Calculations on Sr2ZrTiO6 (I4/m) with DFT-PBEsol yield a volume of 12.8 Å³ per atom. With MACE-MPA-0 (machine-learned potential), we obtain for Ta2MoVC4 (C2/m) (biaxially strained by -1% in the (001) plane) a volume of 10.4 Å³ per atom. Calculations on SnReS3Se (P3m1) (under an applied pressure of 1.5 GPa) with HSEsol yield a largest spin moment on one atom of 2.005 μB. Calculations on NbTa5IrPt (Pmm2) (biaxially strained by +2% in the (100) plane) with RPBE yield a density of states within about 0.2 eV of the Fermi level of 0.744 states/eV per atom. With GFN1-xTB (tight binding), we obtain for AlB4N5 (R3m) a shear modulus (Hill average) of 211.0 GPa, a Young's modulus (Hill average) of 510.2 GPa, an elastic constant C11 of 613.0 GPa, an elastic constant C12 of 134.8 GPa and an elastic constant C13 of 120.1 GPa. In the lab, unstrained SiO2 (P42/mnm) shows an optical gap of 8.75 eV (single crystal, 290 K, optical absorption threshold). With r2SCAN+rVV10, we obtain for SiO2 (P6222) (+3% biaxial strain in the (0001) plane, other dimensions held) a theoretical smallest direct gap of 6.101 eV. With DFT-PBEsol, we obtain for HgZnTe2 (P3m1) (using the CdZnTe2 cell parameters) a mean distance to the nearest neighbour of 2.681 Å and a mean distance from the Hg site to its 4 nearest neighbours of 2.787 Å. With MEAM (force field), we obtain for MnFeCo3Ni3 (P-4m2) (biaxially strained by -1% in the (001) plane) a volume of 11.2 Å³ per atom. Calculations on FeTaO2S2 (P2/m) with PET-OMat-S (machine-learned potential) yield a volume of 15.3 Å³ per atom. With DFT (LDA), we obtain for CsSnI2Br (P4/mmm) (biaxially strained by +1.6% in the (001) plane) a mean in-plane stress, positive in tension of 0.846 GPa. Calculations on Sn2SiGeSe8 (P-1) (under an applied pressure of 4 GPa) with r2SCAN+rVV10 yield a density of states within about 0.4 eV of the Fermi level of 0.252 states/eV per atom. With GFN1-xTB (tight binding), we obtain for InGa2SbN4 (P-42m) a lowest optical phonon at the zone centre (negative if imaginary) of 70.47 cm⁻¹. Experimentally, LaAgOS (P4/nmm) has a volume of 18.53 Å³/atom (diffraction). With DFT-PBE, we obtain for LaAgOS (P3m1) a volume of 22.4 Å³ per atom. Calculations on LiNbOH3 (P-1) with DFT (r2SCAN) yield a density of states within about 0.4 eV of the Fermi level of 0.129 states/eV per atom. With DFT-PBE, we obtain for TaSi3C4 (P3m1) a formation energy of -0.05 eV per atom. With DFT-PBEsol, we obtain for AlBN2 (P3m1) (-1.2% axial strain in the [0001] direction) a mean transverse strain of 0.245 %. Calculations on TiNb2CN2 (P-3m1) with MACE-MPA-0 (machine-learned potential) yield a lowest optical phonon at the zone centre (negative if imaginary) of 71.36 cm⁻¹. Calculations on EuAl4 (I4/mmm) with PET-OMat-S (machine-learned potential) yield a volume of 21.3 Å³ per atom. Calculations on PbTi2SnSe6 (P4/mmm) with MACE-MPA-0 (machine-learned potential) yield a formation energy of -0.57 eV per atom. Calculations on ZrRuN2 (R-3m) (uniaxially strained by +3% along [11-20], zero transverse strain) with DFT-PBEsol (remark: without LO-TO splitting) yield a highest zone-center phonon of 592 cm⁻¹. Calculations on Na2Nb3S6 (R32) (-1% axial strain in the [0001] direction) with DFT-PBEsol yield a mean transverse strain of 0.155 %. Measurements on unstrained BaZr0.5Sn0.5O3 (alloy, Pm-3m) find a band gap of 4.2 eV (UV-vis diffuse reflectance at room temperature). Calculations on Ba2ZrSnO6 (P4/mmm) (-0.5% axial strain in the [100] direction) with HSE06@PBE yield a theoretical smallest direct gap of 4.289 eV. With DFT-PBEsol, we obtain for PbAl2SnO6 (I-42m) a theoretical band gap of 0.33 eV. Calculations on CdZnSi2O6 (R3) ((0001) plane strained biaxially by +4.5%, remaining dimensions unchanged) with WC yield a theoretical smallest direct gap of 2.641 eV.